Computed values

KLaHf2S6 (space group P4/mmm) was studied in PBEsol, where its lowest optical phonon at the zone centre (negative if imaginary) equals -100.8 cm⁻¹.
Within PBE, KPbCO3F (space group P-6m2, hexagonal) is found to have a density of 4.449 g/cm³, a mean distance to the nearest neighbour of 1.863 Å, a lattice constant a of 5.387 Å, a lattice constant c of 4.832 Å and a mean distance from the Pb site to its 2 nearest neighbours of 2.416 Å.
Within PBE+D4, Cd3HgSe4 (space group Pm, monoclinic) is found to have a formation energy of -0.4 eV/atom.
Na2CuP (space group Cmcm, orthorhombic) (+1.2% uniaxial deformation along [100]) was studied in GLLB-SC, where its calculated band gap equals 2.0 eV.
NaBiTi2O6 (space group R3) was studied in HSE06, where its calculated smallest direct gap equals 4.139 eV. Experiment gives Bi0.5Na0.5TiO3 (rhombohedral perovskite, R3c) a band gap of 3.3 eV.
CdHgSeTe (space group R3m, rhombohedral) was studied in PBEsol, where its lattice constant a equals 4.472 Å, its lattice constant c equals 21.84 Å, its density equals 6.843 g/cm³, its mean distance to the nearest neighbour equals 2.686 Å, its shortest distance from Se to its first shell of neighbours equals 2.631 Å and its longest distance from Se to its first shell of neighbours equals 2.706 Å.
ScCu2GaO4 (space group P-3m1, trigonal) (at 3 GPa) was studied in PBE, where its electron effective mass equals 0.47 m_e.
luzonite-type InGa3P4 (space group P-43m, cubic) was studied in PBEsol (remark: doubtful: it includes the strain energy of another functional's geometry), where its formation energy equals -0.3 eV/atom.
Within revTPSS, Hf2GeNbO8 (space group Amm2, orthorhombic) is found to have a density of states within about 0.4 eV of the Fermi level of 0.111 states/eV per atom.
Within r2SCAN, TiCoNi2Al2 (space group P3m1) (+3% biaxial strain in the (0001) plane) is found to have a density of states within about 0.2 eV of the Fermi level of 0.797 states/eV per atom.
Within PBE, TlReS4 (space group I4_1/amd, tetragonal) (at 1 GPa) is found to have a lattice constant a of 6.561 Å, a lattice constant c of 16.52 Å, a density of 4.846 g/cm³, a mean distance to the nearest neighbour of 2.337 Å, a shortest distance from S to its first shell of neighbours of 2.151 Å and a longest distance from S to its first shell of neighbours of 2.151 Å.
CsW3Cl9 (space group P-3, trigonal) (biaxially strained by +0.8% in the (0001) plane) was studied in r2SCAN, where its strain normal to the (0001) plane equals -0.571 %.
Within PBE, CoFe (space group Cmmm) (-3% biaxial strain in the (001) plane, other dimensions held) is found to have a density of states within about 0.2 eV of the Fermi level of 0.890 states/eV per atom, a spin polarisation near the Fermi level of -60.72 %, a largest spin moment on one atom of 2.521 μB, an energy relative to the unstrained cell of 32.66 meV/atom and a mean in-plane stress, positive in tension of -16.15 GPa. Experimentally, unstrained Fe0.5Co0.5 (B2, Pm-3m) has an ordered moment of 3 μB (for Fe, ordered alloy, approximate value, polarised neutron diffraction).
Bi8Se9 (space group R-3m, rhombohedral) was studied in SevenNet-l3i5+D3(BJ) (machine-learned potential), where its formation energy equals -0.4 eV/atom. Experiment gives Bi8Se9 (R-3m) a formation enthalpy of -500 kJ/mol (powder, 298 K, EMF of concentration cells).
Zn4SSe2Te (space group Aem2, orthorhombic) was studied in GLLB-SC, where its electron effective mass equals 0.13 m_e.
Within PBE, a sheet of ZrSnS4 (uniaxially strained in-plane by -1%, normal to a shortest lattice vector) is found to have an electron affinity of 6.2 eV.
Within AM05, In2GaSb3 (space group Imm2, orthorhombic) is found to have a calculated band gap of 0.0 eV.
Within PET-OMat-S (machine-learned potential), WCu (space group P4/nmm, tetragonal) is found to have a formation energy of 0.3 eV/atom.
LiFeH4 (space group Cmmm, orthorhombic) was studied in PBE, where its density equals 2.415 g/cm³, its mean distance to the nearest neighbour equals 1.639 Å, its lattice constant a equals 5.639 Å, its lattice constant c equals 2.530 Å and its mean distance from the H site to its 3 nearest neighbours equals 1.765 Å.
Within HSE06, HfTi3O8 (space group Immm) (+2.25% biaxial strain in the (001) plane) is found to have a calculated band gap of 3.4 eV.
BN (space group F-43m, cubic) (-2.4% uniaxial deformation along [110]) was studied in PBE, where its lowest optical phonon at the zone centre (negative if imaginary) equals 1021 cm⁻¹ and its mean electronic relative permittivity equals 4.601. Experimentally, unstrained BN (cubic, F-43m) has an electronic permittivity of 4.5 (300 K).
Within HSE06@PBE, NaLaZr2O6 (space group Pmm2) is found to have a calculated band gap of 5.4 eV.
Within PBEsol, InAlSb2 (space group P3m1, trigonal) (keeping the GaAlSb2 lattice) (remark: doubtful) is found to have an electron effective mass of 0.36 m_e.
Within vdW-DF-cx, RbCuTiN2 (space group P-4m2, tetragonal) is found to have a formation energy of -0.8 eV/atom.
Within r2SCAN, CuMnAs (space group Pmm2, orthorhombic) (biaxially strained by +1% in the (001) plane) is found to have a magnetic moment of 1.2 μB/atom.
TaNbN2 (space group P-6m2) was studied in PBE, where its density of states within about 0.2 eV of the Fermi level equals 0.070 states/eV per atom.
Within PBEsol, ScGa2AlO6 (space group R3, rhombohedral) is found to have a lowest optical phonon at the zone centre (negative if imaginary) of 184.4 cm⁻¹, a mean electronic relative permittivity of 4.255, a long-wavelength refractive index (mean over directions) of 2.063 and a birefringence (extraordinary less ordinary index) of -0.051.
Within SevenNet-0 (machine-learned potential), Li2NbOsO6 (space group R3) is found to have a volume of 11 Å³/atom.
Within WC, RuPt (space group P4/mmm, tetragonal) ((001) plane strained biaxially by +1.6%, remaining dimensions unchanged) is found to have a lowest optical phonon at the zone centre (negative if imaginary) of 152.2 cm⁻¹.
La2Zn17 (space group R-3m, rhombohedral) (+1.5% uniaxial deformation along [1-100]) was studied in PBE, where its density of states within about 0.4 eV of the Fermi level equals 0.278 states/eV per atom, its energy relative to the unstrained cell equals 1.234 meV/atom and its uniaxial stress, positive in tension equals 1.803 GPa.
Within PBE, chalcopyrite MgSiP2 (space group I-42d, tetragonal) (biaxially strained by +1.5% in the (001) plane) (remark: doubtful) is found to have a static dielectric constant of 11.
Within PBE, Lu2Fe21B6 (space group Fm-3m, cubic) is found to have a lattice constant a of 10.80 Å.